crystal  space group  functional  remark  result  experiment
EuZnIn3  I4mm  r²SCAN+rVV10  the magnetic order is undecided  largest atomic moment 6.92 μB; magnetisation 0.00 T; size of the spin polarisation at Fermi level 0.00 %; lead of parallel spins over the best other order -2 meV per magnetic atom  -
V₃Tl₂O₈  P4bm  r²SCAN+U  the magnetic order is undecided  largest atomic moment 0.66 μB; magnetisation 0.05 T; lead of parallel spins over the best other order 0.0 meV per magnetic atom  -
Pt₄₀RuFe₁₅  P1  r2SCAN meta-GGA  -  largest atomic moment 3.46 μB; magnetisation 0.95 T; size of the spin polarisation at Fermi level 50 %; lead of parallel spins over the best other order 22 meV per magnetic atom  -
Mn₅Ge  Cmmm  r2SCAN meta-GGA  the magnetic order is undecided  largest atomic moment 3.72 μB; magnetisation 0.33 T; size of the spin polarisation at Fermi level 2 %  -
Ca5Sb3  P63/mcm  r²SCAN+rVV10  the magnetic order is undecided  largest atomic moment 0.07 μB; magnetisation 0.05 T; size of the spin polarisation at Fermi level 22 %  -
CoLa₁₆O₁₆Se₃S₈  Cm  r2SCAN meta-GGA  the magnetic order is undecided  largest atomic moment 1.11 μB; magnetisation 0.00 T; lead of parallel spins over the best other order -1 meV per magnetic atom  -
Fe2AlB2  Cmmm  r2SCAN meta-GGA  -  largest atomic moment 1.56 μB; magnetisation 0.77 T; size of the spin polarisation at Fermi level 77 %; lead of parallel spins over the best other order 15 meV per magnetic atom  ordered moment 1 μB (orthorhombic AlFe2B2 type, powder, for Fe, magnetometry), saturation moment per atom 0.48 μB (2 K, saturation magnetisation)
VMo12Si23  P1  r2SCAN meta-GGA  the magnetic order is undecided  largest atomic moment 1.23 μB; magnetisation 0.03 T; size of the spin polarisation at Fermi level 66 %; lead of parallel spins over the best other order 0.0 meV per magnetic atom  -
TiMnSe₄  P2/m  r²SCAN+rVV10  the magnetic order is undecided  largest atomic moment 3.24 μB; magnetisation 0.27 T; size of the spin polarisation at Fermi level 76 %; lead of parallel spins over the best other order 1 meV per magnetic atom  -
perovskite TiYO₃  Pnma  HSE06 hybrid DFT  -  largest atomic moment 0.67 μB; magnetisation 0.20 T; lead of parallel spins over the best other order 3 meV per magnetic atom  ordered moment 0.77 μB (powder, for Ti, low temperature, neutron diffraction), saturation moment per atom 0.166 μB (single crystal)
Mn17Fe13O40  P-1  r²SCAN+U  -  largest atomic moment 3.97 μB; magnetisation 0.19 T; lead of parallel spins over the best other order -125 meV per magnetic atom  -
FeRu16Si15  Fm-3m  r2SCAN meta-GGA  -  largest atomic moment 3.27 μB; magnetisation 0.10 T  -
Ni₅Mn₂Ge  P4/mmm  r2SCAN meta-GGA  -  largest atomic moment 3.72 μB; magnetisation 1.32 T; size of the spin polarisation at Fermi level 35 %; lead of parallel spins over the best other order 56 meV per magnetic atom  -
2H-NbSe2  P63/mmc  r²SCAN+rVV10  the magnetic order is undecided  largest atomic moment 0.54 μB; magnetisation 0.15 T; size of the spin polarisation at Fermi level 55 %; lead of parallel spins over the best other order 2 meV per magnetic atom  -
scheelite-type VGdO₄  -  r²SCAN+U  -  largest atomic moment 6.89 μB; magnetisation 0.00 T; lead of parallel spins over the best other order -1 meV per magnetic atom  -
InGd₂  P6₃/mmc  r2SCAN meta-GGA  the magnetic order is undecided  largest atomic moment 7.53 μB; magnetisation 2.06 T; size of the spin polarisation at Fermi level 39 %; lead of parallel spins over the best other order 5 meV per magnetic atom  -